First-principles data

| crystal | symmetry | system | theory | result | experiment |
|---|---|---|---|---|---|
| Ni<sub>2</sub>Se<sub>2</sub>Tl | I4/mmm, tetragonal | - | GGA-PBE | a-axis length 3.910 Å; c 13.50 Å; theoretical density 7.723 g/cc; ⟨d<sub>NN</sub>⟩ 2.585 Å | a = 3.866, c = 13.41 Å (diffraction) |
| Li<sub>2</sub>NbO<sub>6</sub>Os | R-3, rhombohedral | - | GGA-PBEsol | a-axis length 5.135 Å; c 13.61 Å; theoretical density 6.299 g/cc; ⟨d<sub>NN</sub>⟩ 1.957 Å | - |
| C<sub>5</sub>NbTa<sub>2</sub>Ti<sub>2</sub> | R3m, rhombohedral | ε_[0001] = -2.25%, uniaxial | r2SCAN meta-GGA | a-axis length 3.144 Å; c 37.38 Å; theoretical density 9.503 g/cc; ⟨d<sub>NN</sub>⟩ 2.195 Å; smallest first-neighbour distance of carbon 2.177 Å; longest center-to-vertex distance in the C coordination polyhedron 2.229 Å | - |
| alpha-CuInSe<sub>2</sub> | - | - | GGA-PBEsol | a-axis length 5.768 Å; c 11.61 Å; theoretical density 5.785 g/cc; ⟨d<sub>NN</sub>⟩ 2.452 Å | a = 5.784 Å (tetragonal), density = 5.77 g/cm³ (chalcopyrite) |
| CsVMo2O8 | P-3m1 | - | GGA-PBEsol | a-axis length 5.665 Å; c 7.950 Å; theoretical density 3.786 g/cc; ⟨d<sub>NN</sub>⟩ 1.896 Å; smallest first-neighbour distance of vanadium 1.947 Å; longest center-to-vertex distance in the V coordination polyhedron 1.947 Å | a = 5.662, c = 7.976 Å (diffraction) |
| FeCo2Sn3 | Cmmm | -0.5% uniaxial strain along [100] | GGA-PBEsol | a-axis length 5.227 Å; unit cell dimension b 8.984 Å; c 4.234 Å; theoretical density 8.852 g/cc; ⟨d<sub>NN</sub>⟩ 2.596 Å; smallest first-neighbour distance of iron 2.598 Å | - |
| NbO<sub>4</sub>Y | P-4m2, tetragonal | - | GGA-PBEsol | a-axis length 3.548 Å; c 5.337 Å; theoretical density 6.074 g/cc; ⟨d<sub>NN</sub>⟩ 2.083 Å | NbO4Y (C2/c): density = 5.52 g/cm³ |
| Co<sub>2</sub>Fe<sub>2</sub>N | P4/mmm, tetragonal | pressure: 10 GPa | GGA-PBE | a-axis length 3.720 Å; c 3.644 Å; theoretical density 8.019 g/cc; ⟨d<sub>NN</sub>⟩ 1.994 Å; smallest first-neighbour distance of nitrogen 1.822 Å; longest center-to-vertex distance in the N coordination polyhedron 1.860 Å | - |
| Fe<sub>2</sub>SeTe | Pmmn, orthorhombic | ε_[001] = -1.6%, uniaxial | GGA-PBEsol | a-axis length 3.895 Å; unit cell dimension b 4.949 Å; c 6.565 Å; theoretical density 8.352 g/cc; ⟨d<sub>NN</sub>⟩ 2.467 Å; smallest first-neighbour distance of selenium 2.423 Å | - |
| CaGe<sub>2</sub>MgSi<sub>2</sub> | R3m, rhombohedral | ε_[1-100] = -1.5%, uniaxial | GGA-PBEsol | a-axis length 3.802 Å; c 29.65 Å; theoretical density 3.532 g/cc; ⟨d<sub>NN</sub>⟩ 2.590 Å; smallest first-neighbour distance of germanium 2.459 Å; longest center-to-vertex distance in the Ge coordination polyhedron 2.473 Å | - |
| CoO<sub>3</sub>Rb<sub>4</sub> | P-1, triclinic | - | PBE+U | a-axis length 6.904 Å; unit cell dimension b 6.989 Å; c 9.505 Å | - |
| CdSe<sub>2</sub>Te<sub>2</sub>Zn<sub>3</sub> | Pm, monoclinic | pressure: 0.5 GPa | r2SCAN meta-GGA | a-axis length 5.945 Å; unit cell dimension b 4.213 Å; c 8.527 Å; theoretical density 5.611 g/cc; ⟨d<sub>NN</sub>⟩ 2.527 Å; smallest first-neighbour distance of zinc 2.459 Å | - |
| beta-Si<sub>2</sub>Sr | I4<sub>1</sub>/amd, tetragonal | ε<sub>biax</sub> = +1.5% in the (110) plane | GGA-PBE | a-axis length 4.483 Å; c 14.04 Å; theoretical density 3.386 g/cc; ⟨d<sub>NN</sub>⟩ 2.649 Å; smallest first-neighbour distance of silicon 2.356 Å; longest center-to-vertex distance in the Si coordination polyhedron 2.521 Å | Si2Sr (α-ThSi2 type, I41/amd): a = 4.438, c = 13.83 Å (high-pressure high-temperature synthesised form, X-ray diffraction), density = 3.51 g/cm³ (high-pressure high-temperature synthesised form, X-ray diffraction) |
| Mo<sub>2</sub>N<sub>5</sub>Zr<sub>3</sub> | R-3m, rhombohedral | pressure: 4 GPa | GGA-PBEsol | a-axis length 3.154 Å; c 37.70 Å; theoretical density 8.215 g/cc; ⟨d<sub>NN</sub>⟩ 2.203 Å; smallest first-neighbour distance of molybdenum 2.181 Å; longest center-to-vertex distance in the Mo coordination polyhedron 2.185 Å | - |
| GeSiSn | C2/m, monoclinic | - | GGA-PBEsol | a-axis length 13.71 Å; unit cell dimension b 4.134 Å; c 5.898 Å; theoretical density 4.809 g/cc; ⟨d<sub>NN</sub>⟩ 2.466 Å; β (conventional cell) 115.0 ° | - |
| K2MnF4 | I4/mmm | +0.5% biaxial strain in the (001) plane | GGA-PBEsol | a-axis length 4.178 Å; c 13.06 Å; theoretical density 3.045 g/cc; ⟨d<sub>NN</sub>⟩ 2.220 Å; smallest first-neighbour distance of potassium 2.565 Å; longest center-to-vertex distance in the K coordination polyhedron 2.961 Å | unstrained K2MnF4 (K2NiF4 type, I4/mmm): density = 3 g/cm³ (pycnometry); unstrained K2MnF4 (K2NiF4 type, tetragonal, I4/mmm): a = 4.171, c = 13.259 Å (single crystal, 300 K, neutron diffraction) |